Calculated properties

| formula | symmetry | method | remark | result | measured |
|---|---|---|---|---|---|
| KCo4Al2As2 | P4/mmm | r2SCAN meta-GGA | - | highest magnetic moment on any atom 0.88 Bohr magnetons; magnetization 0.00 T; modulus of the electron spin polarization P(EF) 0.00 %; E(lowest non-FM order) − E(FM) -18 meV per magnetic atom | - |
| La3WO7 | P21/m | r2SCAN+U | - | highest magnetic moment on any atom 0.41 Bohr magnetons; magnetization 0.00 T; E(lowest non-FM order) − E(FM) -48 meV per magnetic atom | - |
| Hf₃Sn₂N₂ | P3̄m1, no. 164 | r2SCAN meta-GGA | - | highest magnetic moment on any atom 0.03 Bohr magnetons; magnetization 0.03 T; modulus of the electron spin polarization P(EF) 39 % | - |
| La3Sn2 | P4/mbm | r2SCAN meta-GGA | - | highest magnetic moment on any atom 0.20 Bohr magnetons; magnetization 0.06 T; modulus of the electron spin polarization P(EF) 7 %; E(lowest non-FM order) − E(FM) 32 meV per magnetic atom | - |
| FeO (iron(II) oxide) | C2/c, no. 15 | HSE06 hybrid DFT | - | highest magnetic moment on any atom 3.37 Bohr magnetons; magnetization 0.00 T; E(lowest non-FM order) − E(FM) -31 meV per magnetic atom | FeO (Fm-3m): ordered moment 4.03 μB (for Fe, for the composition Fe₀.₉₉O, at 8 K, by neutron diffraction, on a powder) |
| Li₃Zn₁₄Ni₁₃Si₂O₃₂ | C2/m, no. 12 | r2SCAN+U | - | highest magnetic moment on any atom 1.68 Bohr magnetons; magnetization 0.00 T; E(lowest non-FM order) − E(FM) -5 meV per magnetic atom | - |
| cubic perovskite SrVO₃ | - | r2SCAN meta-GGA | the magnetic order is undecided | highest magnetic moment on any atom 0.82 Bohr magnetons; magnetization 0.21 T; modulus of the electron spin polarization P(EF) 99 %; E(lowest non-FM order) − E(FM) 3.6 meV per magnetic atom | - |
| PaCo2Si2 | I4/mmm | r2SCAN meta-GGA | - | highest magnetic moment on any atom 0.93 Bohr magnetons; magnetization 0.18 T; modulus of the electron spin polarization P(EF) 25 %; E(lowest non-FM order) − E(FM) 28 meV per magnetic atom | - |
| Co₂IrPt₂ | R3̄m, no. 166 | r2SCAN meta-GGA | - | highest magnetic moment on any atom 2.08 Bohr magnetons; magnetization 0.00 T; modulus of the electron spin polarization P(EF) 0.00 %; E(lowest non-FM order) − E(FM) -18 meV per magnetic atom | - |
| Cu₆IrO₈ | C2/m, no. 12 | r2SCAN meta-GGA | the magnetic order is undecided | highest magnetic moment on any atom 0.52 Bohr magnetons; magnetization 0.06 T; modulus of the electron spin polarization P(EF) 65 % | - |
| Cs₈Mo₃O₁₂(AsO₄) | P1, no. 1 | r2SCAN+U | the magnetic order is undecided | highest magnetic moment on any atom 0.44 Bohr magnetons; magnetization 0.02 T; E(lowest non-FM order) − E(FM) 0.0 meV per magnetic atom | - |
| Sc₂Fe₃Al | R3̄m, no. 166 | r2SCAN meta-GGA | - | highest magnetic moment on any atom 2.43 Bohr magnetons; magnetization 0.00 T; modulus of the electron spin polarization P(EF) 0.00 %; E(lowest non-FM order) − E(FM) -26 meV per magnetic atom | - |
| Hf₈Cu₅Pb₂ | I4/mmm, no. 139 | r2SCAN meta-GGA | the magnetic order is undecided | highest magnetic moment on any atom 0.16 Bohr magnetons; magnetization 0.03 T; modulus of the electron spin polarization P(EF) 13 %; E(lowest non-FM order) − E(FM) 0.0 meV per magnetic atom | - |
| Ni₈MnO₉ | P3̄1m, no. 162 | r2SCAN+U | - | highest magnetic moment on any atom 4.18 Bohr magnetons; magnetization 0.00 T; E(lowest non-FM order) − E(FM) -101 meV per magnetic atom | - |
| Cr₂GeO₆ | P4₂/mnm, no. 136 | r2SCAN meta-GGA | - | highest magnetic moment on any atom 1.80 Bohr magnetons; magnetization 0.55 T; modulus of the electron spin polarization P(EF) 100 %; E(lowest non-FM order) − E(FM) 31 meV per magnetic atom | - |
| V10S21 | P-1 | r2SCAN+rVV10 | the magnetic order is undecided | highest magnetic moment on any atom 1.82 Bohr magnetons; magnetization 0.32 T; modulus of the electron spin polarization P(EF) 100 %; E(lowest non-FM order) − E(FM) 0.0 meV per magnetic atom | - |
| GdAg24Rh7F48 | P-1 | r2SCAN meta-GGA | the magnetic order is undecided | highest magnetic moment on any atom 6.83 Bohr magnetons; magnetization 0.07 T; E(lowest non-FM order) − E(FM) 0.0 meV per magnetic atom | - |
| Co3SeS5 | P21 | r2SCAN meta-GGA | - | highest magnetic moment on any atom 1.18 Bohr magnetons; magnetization 0.26 T; modulus of the electron spin polarization P(EF) 100 %; E(lowest non-FM order) − E(FM) 33 meV per magnetic atom | - |
| TiFe₄₀Zn₇ | Cm, no. 8 | r2SCAN meta-GGA | the magnetic order is undecided | highest magnetic moment on any atom 2.87 Bohr magnetons; magnetization 2.09 T; modulus of the electron spin polarization P(EF) 53 %; E(lowest non-FM order) − E(FM) 2 meV per magnetic atom | - |
| Th₂C | P3̄m1, no. 164 | r2SCAN meta-GGA | - | highest magnetic moment on any atom 0.08 Bohr magnetons; magnetization 0.00 T; modulus of the electron spin polarization P(EF) 0.00 % | - |
| Fe(NO₃)F | Pna2₁, no. 33 | r2SCAN+U+rVV10 | - | highest magnetic moment on any atom 3.35 Bohr magnetons; magnetization 0.00 T; E(lowest non-FM order) − E(FM) -23.7 meV per magnetic atom | - |
| Na5TlCo2Hf2V6O24 | C2/c | r2SCAN+U | the magnetic order is undecided | highest magnetic moment on any atom 2.61 Bohr magnetons; magnetization 0.14 T; E(lowest non-FM order) − E(FM) 0.0 meV per magnetic atom | - |
| MoSe₄ | P4/mcc, no. 124 | r2SCAN+rVV10 | the magnetic order is undecided | highest magnetic moment on any atom 0.45 Bohr magnetons; magnetization 0.00 T; modulus of the electron spin polarization P(EF) 0.00 %; E(lowest non-FM order) − E(FM) -6 meV per magnetic atom | - |
| AgFeSe₂ | Pna2₁, no. 33 | r2SCAN meta-GGA | - | highest magnetic moment on any atom 3.45 Bohr magnetons; magnetization 0.00 T; E(lowest non-FM order) − E(FM) -455 meV per magnetic atom | - |